First-principles data

AlB2 (space group P6/mmm), -4.5% biaxial strain in the (0001) plane | MACE-MPA-0 (machine-learned potential) (remark: without LO-TO splitting) | top zone-centre optical mode: 910 cm-1; vs measured: unstrained AlB2 (hexagonal AlB2-type, P6/mmm): highest zone-centre phonon = 980 cm⁻¹ (Raman scattering)
wurtzite GaAs | DFT-PBEsol (remark: without LO-TO splitting) | top zone-centre optical mode: 268 cm-1; vs measured: GaAs (P63mc): highest zone-centre phonon = 267 cm⁻¹ (nanostructure, Raman scattering at room temperature)